HSE06 with spin-orbit coupling run on Ba2IrH5 (I4mm) finished: spin splitting at the bottom of the conduction band with the HSE06 hybrid functional = 0.000 meV, HSE06+SOC band gap = 0.79 eV, valence-band-edge spin splitting calculated with HSE06 = 54 meV, HSE06 lowest direct band gap minus fundamental band gap, both including spin–orbit coupling = 0.00 eV, valley splitting at the valence band maximum (HSE06) = 54 meV
r2SCAN+rVV10 run on KGeBr3 (R3c) (remark: without LO-TO splitting) finished: ω_max(Γ) = 207 cm^-1
r2SCAN+rVV10, from the Fermi surface run on Mo2PoSe4 (P-3m1) finished: mean intraband plasma frequency = 4.21 eV
DFT-PBE run on LaNiAs (P-6m2) finished: ρ = 7.26 g/cm^3, energy relative to the most stable decomposition products = 12 meV atom⁻¹, cohesive energy = 5.05 eV/atom, density of states at the Fermi level = 0.48 per eV per atom
r2SCAN+rVV10 run on Sr2Ca3Ga5Si5 (P-6m2) finished: intraband plasma frequency maximised over crystal directions = 3.87 eV, difference between the maximum and minimum plasma frequencies = 1.51 eV
DFT-HSE06 run on CuGaTe2 (C222) finished: calculated band gap Eg = 1.15 eV [lab value: CuGaTe2 (chalcopyrite, I-42d): band gap = 1.24 eV]
DFT-PBEsol run on HfCuGe (I4/mmm) finished: relative temperature coefficient of the electron-phonon resistivity, d(ln ρ)/dT, at 300 K = 0.36 % per K
r2SCAN, for the best-conducting or the mean polarisation run on Mg2Hg (Pnma) finished: lowest plasmon energy ħω_p (highest-conductivity or averaged polarization) = 9.94 eV
DFT-r2SCAN run on ZnGeTe2 (P3m1) finished: clamped-ion dielectric permittivity ε(∞) = 14.29
DFT-r2SCAN run on YbMg2 (Fd-3m) finished: ΔEf = -0.12 eV/atom [lab value: YbMg2 (P63/mmc): formation enthalpy = -40.49 kJ/mol, or -0.1399 eV/atom (high-temperature drop calorimetry)]
r2SCAN+rVV10 run on Ba3Mn2Cd4Sb6 (I4/mmm) finished: electron density-of-states effective mass = 0.43 m_e, electron effective mass in the lightest direction = 0.17 m_e, largest principal value of the conduction-band effective mass tensor = 14.6 m_e, vertical energy gap from the conduction band edge to the next band up = 0.19 eV, hole density-of-states effective mass = 1.75 m_e, hole effective mass in the lightest direction = 0.24 m_e
DFT-PBE run on CsPt2Bi2 (I4/mmm) finished: ΔEf = -0.25 eV/atom
isotropic Eliashberg theory in PBEsol run on ScNi2In (Fm-3m) finished: superconducting transition temperature from isotropic Eliashberg theory = 0.0 K
r2SCAN+rVV10 run on BaSn2P2 (R-3m) finished: calculated band gap Eg = 0.00 eV
phonons alone in PBEsol, at 300 K run on BaPdSb (P-6m2) finished: electron mean free path at 300 K = 5.5 nm
HSE06+D3 run on Cd2IBr3 (Pm) finished: ΔEf = -0.90 eV/atom
DFT-HSE06 run on RbIBr2 (C2/m) finished: calculated direct band gap = 2.84 eV, calculated Eg^SOC = 2.60 eV
DFT-r2SCAN run on LiCrHf2N4 (I-4m2) finished: average volume per atom = 10.5 Å³/atom
DFT-r2SCAN run on CaNbPt (F-43m) finished: ρ = 7.82 g/cm^3, energy relative to the most stable decomposition products = 684 meV atom⁻¹, cohesive energy = 4.76 eV/atom, density of states at the Fermi level = 0.74 per eV per atom
perturbation theory (r2SCAN) run on Be2SiO4 (R-3), temperature: 300, bands: hse06, carriers: holes, doping: 19 finished: electronic dielectric constant supplied to AMSET = 2.7
DFT-PBEsol run on LiNiSb (F-43m) finished: ρ = 6.28 g/cm^3, density of states at the Fermi level = 0.55 per eV per atom
r2SCAN+rVV10 run on stannite Cu2MnSnS4 finished: ΔEf = -0.60 eV/atom
DFT-HSE06 run on SnBrF (Pnma) finished: calculated band gap Eg = 3.49 eV
an optimally tuned hybrid (PBE-based, with a spin-orbit correction) run on BiGaO3 (R3c) finished: calculated direct–fundamental bandgap difference (optimally tuned hybrid functional) = 0.15 eV